Simulation summary

Sr3Nb4O12F2 in C2/c / DFT-r2SCAN / ΔEf: -3.27 eV/atom
Hf7ZrO16 in I-4m2 / DFT-r2SCAN / ΔEf: -3.75 eV/atom
Fe7Au in P4/mmm / DFT-r2SCAN / ΔEf: 0.03 eV/atom
CaCoSi in P4/nmm / DFT-r2SCAN / ΔEf: -0.48 eV/atom
La11AuNb4O28 in P1 / DFT-HSE06 / ΔEf: -3.19 eV/atom
Mg6HgH12 in R-3 / DFT-r2SCAN / ΔEf: -0.18 eV/atom
La2NiIrO6 in P21/c / r2SCAN+U / ΔEf: -2.49 eV/atom
NiFe2O4 in Imma / DFT-r2SCAN / ΔEf: -1.56 eV/atom [observed: NiFe2O4 (alloy, Fd-3m): formation enthalpy = -1071 kJ/mol (298.15 K, assessed experimental thermochemistry)]
Ga8SbBr8Cl7 in P1 / rev-vdW-DF2 / ΔEf: -0.82 eV/atom
Cs2PdTe2 in Immm / r2SCAN+rVV10 / ΔEf: -0.98 eV/atom
K6MgO4 in P6_3mc / DFT-r2SCAN / ΔEf: -1.51 eV/atom
Cd4Te3Se in P63mc / DFT-r2SCAN / ΔEf: -0.61 eV/atom